DFT results

1. Re4S5SeTe2 in P3m1, under 2 GPa: PBE+D3(BJ) cell volume per atom 18 Å³/atom
2. CuSe2O5 in C2/c, +0.75% (010) biaxial strain: rev-vdW-DF2 (remark: not the ground state) cell volume per atom 14 Å³/atom [experiment: unstrained CuSe2O5 (C2/c): volume = 13.97 Å³/atom (292 K, diffraction)]